DFT results

| Crystal | Space group | Case | Theory | Remark | Result | expt. |
|---|---|---|---|---|---|---|
| 4H-Ge | - | (0001)-oriented surface, hydrogen-terminated film, 20.0 Å thick | RPBE | - | calculated bandgap energy 0.23 eV | - |
| tetragonal LaNi2SnSi | I4mm, #107 | - | DFT-PBEsol | - | density of states within about 0.2 eV of the Fermi energy 0.780 states/eV per atom | - |
| tetragonal ZrHfO4 | P-4m2, #115 | neutral hafnium-on-zirconium antisite, biaxial ε∥ = +1% on (001), 24 atoms/cell | DFT-PBEsol | - | average outward breathing displacement of the defect's nearest neighbours -0.020 angstrom; displacement d_max of the most displaced host atom 0.020 angstrom | - |
| monoclinic W3MoS8 | Cm, #8 | - | PBE+D3(BJ) | - | electron band mass 0.61 mₑ | - |
| cubic Cu2O | Pn-3m, #224 | neutral hydrogen at an interstitial site, in the oxygen-rich limit, using a cell of 24 atoms | MACE-MPA-0 (machine-learned potential) | - | E_f 0.54 eV | - |
| hexagonal SnC | P63mc, #186 | neutral carbon vacancy (site 1 of 2), in the tin-rich limit, using a cell of 32 atoms | DFT (LDA) | doubtful: it includes the strain energy of another functional's geometry | E_f 2.33 eV | - |
| orthorhombic GeSiO4 | C2221, #20 | phosphorus dopant on an oxygen site (site 1 of 2), 1/16 substitution | DFT-PBE | - | cell parameter a 7.370 angstrom; b lattice parameter 7.366 angstrom; unit cell dimension c 7.189 angstrom; average nearest-neighbor distance at the 2-coordinate dopant site 2.259 angstrom; relative change in volume per atom 6.170 % | - |
| rhombohedral AlGaO3 | R3c, #161 | - | DFT-PBEsol | - | cell parameter a 4.893 angstrom; unit cell dimension c 13.21 angstrom; crystal density 5.264 g/cm^3; avg. NN distance rNN 1.886 angstrom; shortest interatomic distance 1.878 angstrom | - |
| MgCr2O4 | I41/amd | N substituting for O, 1 in 16 | DFT-r2SCAN | - | calculated largest spacing between adjacent energy levels near the Fermi level 1.674 eV; calculated occupied-unoccupied gap 0.512 eV | MgCr2O4 (Fd-3m): band gap = 3.1 eV (nanostructure) |
| tetragonal TiCrN2 | P4/mmm, #123 | (110)-oriented surface, 8.3 Å thick | DFT-PBE | - | density of states within about 0.2 eV of the Fermi energy 0.344 states/eV per atom; spin polarisation of the electronic states near the Fermi level 16.71 %; maximum local spin moment 2.623 μB | - |
| orthorhombic SnGeSi2O8 | Cmm2, #35 | neutral silicon vacancy (site 1 of 2), supercell size: 24 atoms, reference: pure elements | DFT-r2SCAN | - | E_f 14.55 eV | - |
| α-MoO3 | Pnma | sheet, 2 layers | DFT-PBE | - | ionisation energy 8.44 eV | MoO3 (Pnma): ionisation energy = 9.5 eV |
| WMoS2Se2 | Pm | Sb substituting for Mo (site 2 of 2), 1 in 4 | r2SCAN+D3(BJ) | - | maximum local spin moment 0.210 μB | - |
| Ti3SiO8 | P-4m2 | - | SevenNet-0 (machine-learned potential) | - | energy relative to the composition-weighted average of SiO2 and TiO2 in their I-42d forms -5.063 meV per atom | - |
| MgO | - | - | DFT-PBE | - | cell parameter a 4.247 angstrom; crystal density 3.495 g/cm^3; avg. NN distance rNN 2.123 angstrom; shortest interatomic distance 2.123 angstrom | a = 4.208 Å (B1), density = 3.584 g/cm³ (periclase, single crystal, 298 K) |
| trigonal In5GaP6 | P31m, #157 | (10-10)-oriented surface, 12.5 Å thick | DFT-PBE | - | avg. NN distance rNN 2.487 angstrom; slab thickness d between the centres of the outermost atoms 10.94 angstrom; shortest interatomic distance 2.386 angstrom | - |